Within DFT (PBEsol), the (110) facet of zincblende CdS (6.2 Å thick film) is found to have a mean distance to the closest neighbouring atom of 2.473 Å, a slab thickness between the outermost nuclei of 4.401 Å and a min. internuclear distance of 2.450 Å. P substituting for O in calcite-type AlBO3 (R-3c) (4.17% P) was studied in DFT (r2SCAN), where its unit-cell edge length a equals 4.543 Å, its c equals 13.99 Å, its mean separation between the doped site and its nearest neighbour (NN) equals 1.786 Å and its ΔV_atom/V_atom equals 5.337 %. Within DFT (PBE), the (010) facet of TiPtNiAl3 (#38) (5.8 Å thick film) is found to have a calculated Eg of 0.0 eV. Within DFT (PBE), the (11-20) facet of TiSi3C4 (#156) (4.7 Å thick film) is found to have an E_vac − EF of 4.6 eV. Within DFT (PBE), the (100) surface of D023 TiAl3 (I4/mmm) (3.9 Å film) is found to have a calculated Eg of 0.0 eV. Experiment gives bulk TiAl3 (phase not stated) a band gap of 0 eV (metallic, no gap). A two-dimensional structure of As2Se2S was studied in HSE06@PBE, where its ionization potential (IP) equals 5.7 eV. The (100) facet of SiC (#12) (19.9 Å thick film) was studied in r²SCAN+D3(BJ), where its specific surface energy equals 1.7 J/m^2. When SiC (phase not stated) is measured, the mean surface energy is 2.8 J/m² (ceramic). Within DFT (PBEsol), Li2Ga2SeS3 (#8) is found to have a formation energy of -0.9 eV per atom. Within HSE06@PBE, the (10-10) surface of PbZnSSe (P63mc) (10.2 Å film) is found to have an electron affinity χ of 3.9 eV. The (100) surface of RbAuO2 (Cmcm) (11.8 Å film) was studied in DFT (PBE) (remark: doubtful: it includes the strain energy of another functional's geometry), where its specific surface energy equals 0.2 J/m^2. The (0001) surface of alpha-Al2O3 (R-3c) (6.5 Å film) was studied in WC (remark: doubtful: it includes the strain energy of another functional's geometry), where its specific surface energy equals 1.9 J/m^2. Experimentally, Al2O3 (R-3c) has a mean surface energy of 1 J/m² (from equilibrium with liquid nickel, sessile drop). A neutral Zn vacancy in BeZnO2 (P3m1) (36-atom cell, from the pure elements) was studied in DFT (PBE), where its formation energy equals 4.7 eV. Neutral antisite Li on the Ta sublattice (Li(Ta)) in ferroelectric LiTaO3 (#161) (40-atom cell, μi = μi(pure element)) was studied in MACE-MPA-0 (machine-learned potential), where its formation energy equals 12.6 eV. Ga4AlAsPSb3 (#1) was studied in DFT (r2SCAN), where its formation energy equals -0.3 eV per atom. Within DFT (PBE), the (111) surface of Co (Fm-3m) (10.2 Å film) is found to have a mean distance to the closest neighbouring atom of 2.456 Å, a slab thickness between the outermost nuclei of 8.067 Å and a min. internuclear distance of 2.446 Å. A B dopant on a C site (B(C)) (next to 2 Cr, 3 Ti and 1 V) in Ti4VCrC4 (#2) (sublattice concentration 1/12) was studied in DFT (LDA), where its energy of substitution equals 0.7 eV. The (100) facet of PdNi (#12) (4.3 Å thick film) was studied in DFT (LDA), where its net magnetization equals 0.6 μB/atom. A two-dimensional structure of orthorhombic AgF2 (1L) was studied in PBE+D3(BJ), where its cleaving energy equals 0.6 J/m^2. Within DFT (PBEsol), a Mg dopant on an Al site (Mg(Al)) in spinel CdAl2S4 (25% Mg substitution) is found to have a calculated widest band gap in the vicinity of the Fermi level of 2.050 eV and a calculated gap between the highest occupied and lowest unoccupied levels of 0.000 eV. When undoped CdAl2S4 (I-4) is measured, the band gap is 3.94 eV (single crystal, 85 K, transmittance and reflectance). Within optB86b-vdW, the (010) facet of Cd3S2Se (#44) (18.8 Å thick film) is found to have an electron affinity χ of 4.8 eV. Within DFT (r2SCAN), a Hf dopant on a Nb site (Hf(Nb)) in VTaNbC3 (#156) (sublattice concentration 1/4) (remark: doubtful: the cells may differ in a second way, such as a distortion that only some of them made, so their differences needn't come from the stated change) is found to have an energy of substitution of -1.1 eV. Within DFT (PBE), ordered NaBr0.5Cl0.5 (#123) is found to have a modulus of rigidity (Hill average) of 12.53 GPa, a VRH Young's modulus of 31.45 GPa, a mixing energy relative to NaCl and NaBr in the Fm-3m structure of 11.20 meV per atom, a Hill-averaged Poisson ratio of 0.255, a polycrystalline longitudinal sound velocity of 3.792 km s⁻¹ and a shear sound speed (polycrystalline) of 2.174 km s⁻¹. A neutral Si vacancy defect (Vac(Si)) in alpha-cristobalite SiO2 (#92) (calculated in a cell of 24 atoms) was studied in DFT (PBEsol), where its net magnetic moment of the simulation cell (spin only) equals 4 Bohr magnetons and its maximum local spin moment equals 0.763 Bohr magnetons. Within DFT (LDA), the (010) surface of Ta5NbC3N3 (Amm2) (13.6 Å film) is found to have a density of electronic states g(E) within roughly 0.2 eV on either side of the Fermi level of 0.351 states/eV per atom.